DFT results

Compound	Space group	System	Method	Remark	Cell volume per atom [Å^3/atom]	experimental value
Sc2SeS	R-3m	-	r²SCAN	-	19.0	-
In4NP3	Pmm2	-	GFN1-xTB (tight binding)	-	24.1	-
AuIrS2	R-3m	+1% uniaxial strain along [0001]	PBEsol	-	18.9	-
Ga3AlNAs3	Pmm2	-	PBEsol	-	19.0	-
Sc2O2Te	P-3m1	-	LAK	-	16.4	-
aluminum monoxycarbide	R-3m	+0.75% equibiaxial strain in (10-10)	PBEsol	-	10.1	-
Pt7Ni2	P-31m	at a pressure of 2.5 GPa	HSE06	-	14.5	-
Pb4O2F2IBr	Cmm2	-	r²SCAN+rVV10	-	22.5	-
CaNiRuSi2	I-4m2	-	PBEsol	-	15.6	-
InAl2N3	P-3m1	uniaxial strain ε = -0.8% along [11-20]	PET-OMat-S (machine-learned potential)	-	9.9	-
TiIrCoAl	F-43m	-	r²SCAN-L	-	13.5	-
Ba2ScSbO6	Fm-3m	+0.75% equibiaxial strain in (001)	r²SCAN	-	14.0	-
NbMnRuIr	F-43m	-0.5% equibiaxial strain in (111)	r²SCAN	-	15.0	-
MgZnSe2	R3m	+1.5% equibiaxial strain in (0001)	PBEsol	-	24.7	-
SrCuIn	C2/m	-	r²SCAN	-	25.6	-
SrCaCdGa	F-43m	-	OFR2	-	27.4	-
zinc cyanamide	I-42d	-	PET-OMAD-S+D3(BJ) (machine-learned potential)	-	12.6	volume 13.16 Å³/atom (293 K, diffraction)
Sc2GaSi2	P4/mbm	-	HISS	-	17.1	-
Sc3MoRu4	P4/mmm	-	SOGGA	-	15.4	-
BaSrCa2O2Te2	P3m1	-	r²SCAN+D3(BJ)	-	29.1	-
KF2	R-3m	-	PET-OMat-S (machine-learned potential)	-	21.9	-
Pb2SnSSe2	P-3m1	-1% equibiaxial strain in (10-10)	r²SCAN	-	27.5	-
Cs2AlH5	P4/mmm	-	PBEsol+D3(BJ)	-	18.0	-
Zr2TiHfN4	P3m1	-	HSE06	-	11.2	-
MgAgSn	F-43m	-	r²SCAN+SOC	-	22.6	-
SnPt2S4Se2	P3m1	-	rVV10	-	21.5	-
Rb2CaBr2I2	I4/mmm	-	LDA	-	37.9	-
HfZr3C	Pm-3m	-	TM	-	19.4	-
Mg2CdS3	Cc	-	r²SCAN+rVV10	-	23.3	-
Hf2WCu	P4/mmm	-	PBEsol	-	17.2	-
Rh8CoNi	P2/m	-	r²SCAN	doubtful	13.3	-
RbKO2	C2/c	uniaxial strain ε = +0.75% along [001]	PBEsol	-	20.1	-